Computed values

1T-SnSe2 (space group P-3m1) / r2SCANh / enthalpy of formation: -0.43 eV/atom [observed: formation enthalpy = -125 kJ/mol (298 K)]
hcp Cd (space group P63/mmc) / r²SCAN / unit-cell parameter a: 2.963 Å / lattice constant c: 5.778 Å [observed: a = 2.979, c = 5.616 Å (hcp, polycrystal, 298 K, powder x-ray diffraction)]
trigonal LiNbO3 / RPBE / electronic dielectric constant: 5.03 [observed: electronic permittivity = 4.5 (single crystal, at 1060 nm, square of refractive index at 1.06 um)]
TiFe (space group Pm-3m) / r²SCAN / bulk modulus B: 206 GPa
antifluorite Na2S / rev-vdW-DF2 / shear modulus of a randomly oriented polycrystal: 18.5 GPa / polycrystalline elastic modulus E: 45.9 GPa / polycrystalline Poisson's ratio ν: 0.238 / c11: 55.0 GPa / c12: 16.3 GPa / c13: 16.3 GPa [observed: C11 = 81.4 GPa (antifluorite), C12 = 33.4 GPa (antifluorite)]
Sr2CuO2Cl2 (space group I4/mmm) / HSE / computed minimum vertical gap between the valence and conduction bands: 3.55 eV
alpha-SnSe (space group Pnma) / PBE0 / shear modulus of a randomly oriented polycrystal: 17.5 GPa / polycrystalline elastic modulus E: 42.2 GPa / polycrystalline Poisson's ratio ν: 0.210 / c11: 41.4 GPa / c12: 8.5 GPa / c13: 10.1 GPa [observed: shear modulus = 16 GPa (α), Young's modulus = 39 GPa (α), Poisson's ratio = 0.37 (ultrasonic pulse echo)]
Li2In2SiSe6 (space group Cc) / HSEsol / enthalpy of formation: -0.88 eV/atom
CdCl2-type NiI2 / revPBE+D3 (remark: D3 may have made this false) / static relative permittivity: 14.6 [observed: static permittivity = 8 (in the basal plane, infrared reflectivity)]
portlandite Ca(OH)2 / r2SCAN+rVV10 (remark: without LO-TO splitting) / maximum zone-center phonon frequency (no LO-TO splitting): 3790 cm^-1 [observed: highest zone-centre phonon = 3640 cm⁻¹ (portlandite, powder, FTIR transmittance in KBr pellet)]
pyrite-type SiAs2 / r²SCAN / cohesive energy (Ec): 3.43 eV/atom
Heusler Ru2MnGa (space group Fm-3m) / AM05 / enthalpy of formation: -0.23 eV/atom
Ir / HSEsol / average volume per atom: 13.7 Å³ per atom [observed: volume = 14.15 Å³/atom (diffraction)]
Zn2P2S6 (space group C2/m) / HSEsol / unit-cell parameter a: 5.914 Å / unit-cell parameter b: 10.246 Å / lattice constant c: 6.957 Å / angle β between lattice vectors a and c: 106.31 degrees [observed: a = 5.98, b = 10.347, c = 6.806 Å (295 K, powder XRD, on the paper's own axes)]
PbBi2S4 (space group Pnma) / r2SCAN+D4 / average volume per atom: 25.3 Å³ per atom [observed: volume = 24.86 Å³/atom (diffraction)]
BN (space group F-43m) / HSE / highest Γ-point phonon frequency including LO-TO splitting: 1332 cm^-1 / LO(Γ) frequency: 1332 cm^-1 [observed: zone-centre LO phonon = 1310 cm⁻¹ (cubic)]
BaV2O6·H2O (space group P2_12_12_1) / HSE06+D3 / shear modulus of a randomly oriented polycrystal: 18.9 GPa / polycrystalline elastic modulus E: 48.5 GPa / polycrystalline Poisson's ratio ν: 0.283 / c11: 66.3 GPa / c12: 33.6 GPa / c13: 26.7 GPa
ReCl3 (space group R-3m), structure relaxed with r2SCAN+rVV10 / RPA / cohesive energy (Ec): 3.57 eV/atom [observed: cohesive energy = 3.65 eV per atom (heats of formation)]
orthorhombic LuFeO3 / r²SCAN / cohesive energy (Ec): 6.25 eV/atom
UB4 (space group P4/mbm) / revTPSS / unit-cell parameter a: 6.979 Å / lattice constant c: 3.913 Å [observed: a = 7.077, c = 3.983 Å (D1_e (ThB4 type))]
CaFe4Sb12 (space group Im-3) / r2SCAN+D4 / enthalpy of formation: -0.10 eV/atom
rock-salt RbCl (space group Fm-3m), structure relaxed with r2SCAN+rVV10 / r2SCAN+rVV10 with independent particles and HSE06's gap, where absorption reaches 1 per μm / computed optical band gap energy: 6.36 eV [observed: band gap = 8.5 eV]
spinel CuRh2S4 / vdW-DF-cx / enthalpy of formation: -0.50 eV/atom
tetragonal PtS / DFT-LDA / enthalpy of formation: -0.49 eV/atom [observed: formation enthalpy = -20.18 kcal/mol (298 K)]